Crystal	Symmetry	Case	expt.	Theory	Remark	Highest zone-center phonon [cm-1]
BaSeO4	I41/amd	-	-	r2SCAN meta-GGA	without LO-TO splitting	867
Ti4ZnInN2	P-6m2	-	-	DFT (PBEsol)	without LO-TO splitting	614
Ta₃NbAsBi₃	Cm, no. 8	-	-	PET-OMAD-S (machine-learned potential)	without LO-TO splitting	274
CaRu2GeAs	I4mm	-	-	optB88-vdW	without LO-TO splitting	269
YRu2P2	I4/mmm	-	-	PET-OMat-S (machine-learned potential)	without LO-TO splitting	409
Pb₂Ag₂SeTeF₂	P4mm, no. 99	-	-	PET-MAD-S 1.6 (machine-learned potential)	without LO-TO splitting	241
Co₂Al₂Si	P3̄m1, no. 164	uniaxial strain ∥ [0001]: +2%, transverse dimensions constant	-	r2SCAN meta-GGA	without LO-TO splitting	383
CdHg₄SeTe₄	R3m, no. 160	+3% (112̄0) biaxial strain	-	SevenNet-l3i5 (machine-learned potential)	without LO-TO splitting	156
Sn₅Si₃	Cm, no. 8	-	-	DFT (PBEsol)	without LO-TO splitting	340
2H-SiC	P6₃mc, no. 186	-0.8% axial strain in the [11̄00] direction	unstrained SiC (3-layer polytype, F-43m): highest zone-centre phonon 795 cm⁻¹ (Raman)	DFT (PBEsol)	without LO-TO splitting	831
Ba₄Hf₃O₁₀	I4/mmm, no. 139	-	-	DFT (PBEsol)	without LO-TO splitting	709
c-BN	-	+2.4% axial strain in the [001] direction	unstrained BN (zinc blende (cubic), F-43m): highest zone-centre phonon 1056 cm⁻¹ (Raman scattering)	non-SCC DFTB (tight binding)	without LO-TO splitting	849